DFT results

Compound	Space group	Functional	Calculated band gap [eV]	experiment
InGa3N4	P-43m	HSE06	2.14	InGa3N4 (alloy, P63mc): band gap 2.55 eV (film, 105 nm, 295 K, optical transmission)